Calculated properties

1. 211 MAX phase Nb2AlC, bismuth-on-aluminum substitution, 1/8 substitution: BEEF-vdW DOS within ~0.4 eV of EF 0.413 states/eV per atom
2. TaFePt2(100) surface in I4/mmm, 7.7 Å thin film: v2-sregTM net spin moment 0.58 μB per atom
3. FeNi14Si in P4/mmm, neutral vacant nickel site (site 4 of 5), 32-atom simulation cell, with respect to the elemental phases: GAM (remark: doubtful: it includes the strain energy of another functional's geometry) defect formation energy 2.21 eV
4. In3Ga3N2As4 in Cm, phosphorus-on-nitrogen substitution, 1/6 substitution: SevenNet-0 (machine-learned potential) energy of substitution -0.84 eV
5. FeCo2Ni in R3m: BEEF-vdW DOS within ~0.2 eV of EF 0.936 states/eV per atom, average Fermi velocity 2.991 10⁵ m/s, near-EF spin polarization -66.20 %, largest local spin magnetic moment μ_spin 2.477 Bohr magnetons
6. La2Au4Ga3Sb in P-4m2, neutral Ga interstitial, 30-atom cell, from the pure elements: r2SCAN+SOC (remark: doubtful: it includes the strain energy of another functional's geometry) defect formation energy 1.56 eV
7. Ta15GeCo8 in Imm2: r2SCAN+SOC (remark: doubtful: the average over energy may be far from the value at the Fermi level itself, and can even change the other way) DOS within ~0.4 eV of EF 0.857 states/eV per atom
8. Pt4Au5(110) surface in I4/mmm, 6.0 Å thin film: DFT-PBEsol DOS within ~0.2 eV of EF 0.902 states/eV per atom
9. InGa3ScAlN6 in R3: DFT (r2SCAN) lattice parameter a 5.721 Å, c 15.68 Å
10. HfIn2 in P4/mmm: DFT (LDA) DOS within ~0.4 eV of EF 0.712 states/eV per atom
11. ScVO4 in C2/c, Ir substituting for V, 1 in 4: hybrid DFT (HSE06) calculated maximum bandgap in the neighbourhood of the Fermi energy 1.657 eV, calculated energy separation between the highest filled and lowest empty states 1.657 eV, total spin moment ms of the cell 2 Bohr magnetons, largest local spin magnetic moment μ_spin 1.165 Bohr magnetons [measured: undoped ScVO4 (I41/amd): optical gap 3.49 eV (77 K, lowest band of the luminescence excitation spectrum)]
12. W5MoAlNi in Pmm2: DFT-PBEsol mean atomic volume 14.8 Å3/atom
13. NaSrAs in F-43m: SOGGA mean atomic volume 30.2 Å3/atom [measured: NaSrAs (P-62m): volume 27.04 Å³/atom (diffraction)]
14. Si4CGe3 in P3m1, boron-on-carbon substitution, 1/4 substitution: optPBE-vdW DOS within ~0.4 eV of EF 0.105 states/eV per atom
15. Ag4TeO5 in I4/m, (001) surface, 5.9 Å film: DFT-PBEsol WF 5.07 eV
16. Ta3Nb3B8 in P-1: DFT-PBEsol DOS within ~0.4 eV of EF 0.284 states/eV per atom, energy of mixing ΔE_mix (reference states: Ta3B4 and Nb3B4, both in space group Immm) -3.008 meV atom⁻¹